First-principles data

formula & symmetry & system & method & remark & result & measured \\
\hline
GdKS2 & R-3m & - & DD-RSH-CAM & doubtful: the k-points may have missed a band edge, or a crossing of bands & theoretical widest gap near the Fermi level 3.565 eV; theoretical gap between filled and empty levels 3.565 eV & GdKS2 (R-3m): band gap = 3.76 eV (doped, band edge in photoluminescence excitation) \\
delafossite AlCuO2 & R-3m & W_Al, substituted fraction x = 1/13 & HLE16 & - & net spin moment of the cell 2.999 μB; largest spin moment on one atom 2.592 μB & - \\
TiPt3Cu2 & P2/m & - & r2SCAN+SOC & - & volume 13.9 Å³/atom & - \\
Ag2Au8Cr (001) surface & P-1 & 22.7 Å thick film & r2SCAN & not the ground state & work function 4.83 eV & - \\
Ru2Ti3W & - & slab model of the (110) surface, ≈9-Å-thick layer & vdW-DF-cx & - & density of states within about 0.2 eV of the Fermi level 1.021 states/eV per atom & - \\
LaS3Y (100) surface & P21/m & 15.6 Å thick film & HSE06 & - & electron affinity 4.17 eV & - \\
Cr2MoO6V & R3 & neutral vanadium on the Cr site (site 1 of 2), 40-atom supercell & HSE06 & - & density of states within about 0.4 eV of the Fermi level 0.004 states/eV per atom; net spin moment of the cell 3 μB; largest spin moment on one atom 2.384 μB & - \\
SrAgVTe3 & P21/m & - & PBEsol & - & formation energy -0.66 eV/atom & - \\
Co4Ir2Pt & Imm2 & - & PBEsol & - & lattice constant a 2.616 Å; lattice constant b 3.560 Å; lattice constant c 18.21 Å; density 15.96 g/cm³; mean distance to the nearest neighbour 2.531 Å; shortest distance between two atoms 2.493 Å & - \\
KMnCl3 & P4/mbm & (101) surface, 8.1 Å film & PET-OMat-S (machine-learned potential) & not the ground state & surface energy 0.05 J/m2 & - \\
In2GaAl3Sb6 & Pmm2 & - & r2SCAN & - & lattice constant a 4.449 Å; lattice constant b 13.35 Å; lattice constant c 6.293 Å & - \\
CdPb2S2Se & I4/mmm & P_S, x_P = 25% & r2SCAN & - & lattice constant a 4.141 Å; lattice constant c 17.49 Å; mean distance from the doped site to its 6 nearest neighbours 2.907 Å; change in volume per atom -2.170 % & - \\
CdCuSi2Ti3Zn2 & Amm2 & - & r2SCAN & - & volume 15.1 Å³/atom & - \\
AlN4Sc2Y & R-3m & V_Al (q = 0), 32-atom supercell & HSE06 & - & theoretical widest gap near the Fermi level 0.639 eV; theoretical gap between filled and empty levels 0.000 eV; net spin moment of the cell 3 μB; largest spin moment on one atom 0.412 μB & - \\
CaGe6Mn4 (001) surface & I-42m & 8.7 Å thick film & r2SCAN & - & magnetic moment 1.12 μB/atom & - \\
marcasite-type NiSe2 (001) surface & Pnnm & 7.3 Å thick film & PET-OMat-S (machine-learned potential) & - & surface energy 0.44 J/m2 & - \\